MACE-MPA-0 (machine-learned potential) run on CrMnTe2(10-10) slab in P-3m1, #164, 14.2 Å thick layer finished: surface energy = 0.35 J/m2
PET-OMAD-S+D3(BJ) (machine-learned potential) run on Sn4Se7S in P3m1, #156 (remark: doubtful: it relaxed to a cell whose proportions differ from the given one's by over 8%) finished: volume = 23.1 Å³/atom
PBE run on alpha-elemental tin in Fd-3m, #227 finished: volume = 36.8 Å³/atom; vs measured: volume 34.19 Å³/atom (diffraction)
PBEsol run on Ga2AlN3 in Imm2, (010) surface, 18.9 Å film finished: ionization energy = 5.95 eV
PBE run on LaScH4 in R-3m, #166 finished: lattice constant a = 3.672 Å, lattice constant c = 18.44 Å, density = 4.348 g/cm³, mean distance to the nearest neighbour = 2.147 Å, shortest distance between two atoms = 2.036 Å
PBEsol run on GdN in Fm-3m, (110) surface, 7.0 Å film finished: surface energy = 1.85 J/m2
PBE+D3(BJ) run on ZrSnS4 in P3m1, #156, Sb_{S} (site 3 of 4), 2.78% Sb doping (remark: doubtful: the moment doesn't fit the electron count, so bands are partly filled on this k-mesh) finished: net spin moment of the cell = 0.556 μB, largest spin moment on one atom = 0.122 μB
PBE run on ZrSi4GeN8 in I-4, #82, Ge_{Si}[0], 28-site supercell, all Δμ = 0 relative to the elemental phases finished: defect formation energy = 2.38 eV
rev-vdW-DF2 run on SnZnTe2 in R3m, #160, free-standing 2D crystal, 2L finished: mean electron mass = 0.34 m_e
PBE run on InAlPAs in R3m, (11-20) surface, 4.1 Å film finished: theoretical smallest direct gap = 2.061 eV
rev-vdW-DF2 run on WSeTe in P63mc, #186 finished: volume = 22.9 Å³/atom
PBEsol run on bridgmanite (magnesium metasilicate) in Pnma, #62 finished: volume = 8.2 Å³/atom; vs measured: volume 8.12 Å³/atom (diffraction)